First-principles data

Task: estimate the r2SCAN meta-GGA result for ordered NbAs0.5P0.5 (Cc) (biaxial ε_∥ = -1.6%, (001) plane).
Answer: average volume per atom 16.5 Å^3/atom

Q: What does SevenNet-0 (machine-learned potential) give for IrRuSr4O8 (C2/m)?
A: The average volume per atom is 14.2 Å^3/atom.

Q: What does DFT (PBEsol) give for TaLaZn2N4 (I-4m2)?
A: The average volume per atom is 12.9 Å^3/atom.

Task: estimate the DFT-LDA result for ordered WSe1.5S0.5 (Cm).
Answer: average volume per atom 18.9 Å^3/atom

Q: What does PET-OMat-S (machine-learned potential) give for FeTaO4 (F222) (-1.6% uniaxial strain along [100])?
A: The average volume per atom is 12.8 Å^3/atom.

Q: What does SCAN give for Ge2Si (C2/m) (-0.5% biaxial strain in the (001) plane)?
A: The average volume per atom is 21.7 Å^3/atom.

Q: What does DFT (PBEsol) give for ordered Sn0.5Ge0.5Se0.125Te0.875 (Cm)?
A: The average volume per atom is 28.4 Å^3/atom.

Q: What does MACE-MPA-0 (machine-learned potential) give for B2 FeCo (Pm-3m) (pressure: 12 GPa)?
A: The average volume per atom is 11.1 Å^3/atom.
Experimentally, FeCo (Pm-3m) at ambient pressure has a volume of 11.66 Å³/atom (diffraction).